1. triclinic PtCuF6 (P-1): r²SCAN cell parameter a 4.904 Å, b-axis lattice constant 4.918 Å, c-axis lattice parameter 9.620 Å; vs lab value: a = 4.952, b = 4.985, c = 9.624 Å (single crystal, X-ray diffraction, on the paper's own axes)
2. In2AlN2P (Pm), Se substituting for P (next to 4 In), 1 in 4: r2SCAN+SOC (remark: doubtful: it includes the strain energy of another functional's geometry) substitutional energy -0.04 eV
3. La4H8Br3Cl (Pm): rev-vdW-DF2 average volume per atom 18.2 Å³/atom
4. tetragonal SnGeSi5C (I-4): r²SCAN average electron effective mass 0.26 m₀
5. Si7GeSn6 (Imm2), neutral Sn vacancy (site 5 of 6), 28-atom cell, from the pure elements: HSE06 (remark: doubtful: it includes the strain energy of another functional's geometry) E_form 2.01 eV
6. rhombohedral IrBa4O6 (R-3c), barium-site cesium (8-fold site), 1 in 16: r2SCAN+rVV10 (remark: doubtful: it includes the strain energy of another functional's geometry) substitutional energy 2.95 eV
7. RuPd7Pt (Imm2): PET-OMat-S (machine-learned potential) average volume per atom 15.1 Å³/atom
8. tetragonal CuAuNi2 (P4mm), (110)-oriented surface, 5.7 Å film: BEEF-vdW (remark: doubtful: it includes the strain energy of another functional's geometry) surface energy per unit area 1.42 J/m²
9. tetragonal Au4ScCa (P4/mmm), gold-site platinum (next to 5 Au, 4 Ca and 1 Sc), 1 in 16: HSE06 N(E) within ~0.4 eV of EF 0.395 states/eV per atom
10. tetragonal Ga2AuIrLa (P4/nmm), (100)-oriented surface, 4.3 Å film: vdW-DF-C09 N(E) within ~0.2 eV of EF 0.469 states/eV per atom
11. orthorhombic elemental selenium (P212121), neutral lithium interstitial, 32-atom cell: r2SCAN+D3(BJ) maximum host-atom displacement Δr_max 1.513 Å
12. Ta2VO6 (P-31m): TASK (remark: doubtful) average electron effective mass 1.08 m₀
13. ScNbO4 (Pnc2), Sb substituting for Nb, 1 in 8: vdW-DF-cx calculated largest spacing between adjacent energy levels near the Fermi level 3.238 eV, calculated HOMO-LUMO gap 3.238 eV; vs lab value: undoped ScNbO4 (monoclinic wolframite-type, P2/c): band gap = 4.8 eV (powder, UV-vis diffuse reflectance)
14. tetragonal Cu8Pt (I4/mmm), neutral nitrogen interstitial, 27-atom cell: r²SCAN N(E) within ~0.4 eV of EF 0.310 states/eV per atom
15. tetragonal ordered Mg0.75Zn0.25La (P4/mmm): HSE06 N(E) within ~0.4 eV of EF 0.820 states/eV per atom
16. D019 PtCo3 (P63/mmc), (0001)-oriented surface, 8.2 Å film: HSE06 magnetization M 1.68 μ_B/atom
17. tetragonal RuSrGe3 (I4mm), (100)-oriented surface, 13.3 Å film: r2SCAN+SOC work function Φ 3.80 eV
18. TiS3 (P21/m), Fe substituting for Ti, 1 in 8: HSE06 calculated largest spacing between adjacent energy levels near the Fermi level 1.342 eV, calculated HOMO-LUMO gap 1.342 eV; vs lab value: undoped TiS3 (P21/m): band gap = 1.0 eV
19. tetragonal Al4InAg3La2 (P-4m2), silver-site cadmium (5-fold site), 1 in 12: r²SCAN N(E) within ~0.4 eV of EF 0.414 states/eV per atom
20. BaAuO2 (C2/m), (110) surface, 8.8 Å film: PBEsol work function Φ 5.02 eV
21. monoclinic Ag4La5 (C2/m), (010)-oriented surface, 8.0 Å film: HSE03 N(E) within ~0.2 eV of EF 0.987 states/eV per atom
22. orthorhombic Mo2V (Cmcm), (010)-oriented surface, 13.0 Å film: r2SCAN+D3(BJ) (remark: doubtful: the k-mesh, or the interpolation on it, may be too coarse) N(E) within ~0.2 eV of EF 0.671 states/eV per atom
23. LiCaMgSiN3 (C2/m): HSE06 calculated bandgap 4.22 eV; vs lab value: LiCaMgSiN3 (C2/m): band gap = 4.6 eV (powder, doped, UV/vis reflectance edge)
24. Mg3TaIr4 (P4/mmm): r²SCAN N(E) within ~0.4 eV of EF 0.234 states/eV per atom